DFT results

1. orthorhombic CuGaTeSe (I2<sub>1</sub>2<sub>1</sub>2<sub>1</sub>): r²SCAN volume 24.5 Å³/atom
2. monoclinic PrBi<sub>3</sub>Se<sub>6</sub> (P2<sub>1</sub>/m): r2SCAN+rVV10 volume 28.1 Å³/atom
3. orthorhombic Ba<sub>3</sub>Sc(CO<sub>3</sub>)F<sub>7</sub> (Cmcm): HSE06+D3 volume 15.1 Å³/atom; vs measured: volume = 15.43 Å³/atom (diffraction)
4. orthorhombic La<sub>2</sub>ZnO<sub>4</sub> (Cmce): HSE volume 14.0 Å³/atom
5. rhombohedral ZnSn(BO<sub>3</sub>)<sub>2</sub> (R-3): r2SCANh volume 9.6 Å³/atom
6. Heusler YAu2In (Fm-3m): r²SCAN volume 21.0 Å³/atom; vs measured: volume = 20.58 Å³/atom (diffraction)
7. hexagonal Li<sub>8</sub>TiS<sub>6</sub> (P6<sub>3</sub>cm): r²SCAN volume 18.2 Å³/atom
8. triclinic SrMgFe(PO<sub>4</sub>)<sub>2</sub> (P-1): r2SCAN+U volume 11.9 Å³/atom
9. BaCuSb (P63/mmc): r²SCAN volume 29.2 Å³/atom
10. BaLaCuTe3 (Pnma): r2SCAN+rVV10 volume 33.2 Å³/atom; vs measured: volume = 32.60 Å³/atom (diffraction)
11. RaTa8O14 (Pbam): r²SCAN volume 12.6 Å³/atom
12. tetragonal Fe<sub>4</sub>RhSi (P4/mmm): r²SCAN volume 11.9 Å³/atom
13. tetragonal Ba<sub>2</sub>BiH (P4/nmm): r²SCAN volume 33.4 Å³/atom
14. rhombohedral Pb<sub>7</sub>SCl<sub>12</sub> (R-3): r2SCAN+rVV10 volume 33.1 Å³/atom
15. TaIBr4 (P-1): r²SCAN volume 36.0 Å³/atom
16. orthorhombic Sr<sub>3</sub>Cu<sub>2</sub>Si<sub>3</sub> (Amm2): r²SCAN volume 25.9 Å³/atom
17. CsTeSe3 (P21/c): r2SCAN+rVV10 volume 33.6 Å³/atom
18. Pt3Cu4Ag (Pmmm): r²SCAN volume 13.7 Å³/atom
19. orthorhombic Ca<sub>3</sub>Ga<sub>2</sub>Sn<sub>2</sub> (Immm): r²SCAN volume 27.3 Å³/atom
20. orthorhombic Y<sub>3</sub>Pt<sub>2</sub>Ga<sub>9</sub> (Immm): r²SCAN volume 18.3 Å³/atom
21. ScTaC (P-3m1): GGA-PBEsol volume 15.1 Å³/atom
22. orthorhombic Sc<sub>3</sub>AgS (Pnma): r²SCAN volume 20.5 Å³/atom
23. HT-clinoenstatite magnesium metasilicate: r²SCAN volume 10.7 Å³/atom; vs measured: MgSiO3 (Pbca): volume = 10.40 Å³/atom (diffraction)
24. triclinic V<sub>5</sub>C<sub>2</sub> (P-1): r²SCAN volume 11.3 Å³/atom
25. BeGeP2 (I-42d): HSE06+D3 volume 16.8 Å³/atom
26. orthorhombic HfIrGe (Pnma): r²SCAN volume 16.4 Å³/atom
27. tetragonal Sr<sub>3</sub>Nb<sub>5</sub>O<sub>15</sub> (P4/mbm): r²SCAN volume 13.3 Å³/atom
28. orthorhombic ZrSb (Cmcm): rev-vdW-DF2 volume 23.4 Å³/atom
29. SnO (Pca21): r2SCAN+rVV10 volume 19.0 Å³/atom; vs measured: SnO (P4/nmm): volume = 17.46 Å³/atom (diffraction)
30. cubic Pt<sub>6</sub>AuSb (Fm-3m): rev-vdW-DF2 volume 16.3 Å³/atom
31. MgSi2O5 (Pbam): r²SCAN volume 8.7 Å³/atom
32. hexagonal ZrAuGa (P-6m2): GGA-PBEsol volume 18.1 Å³/atom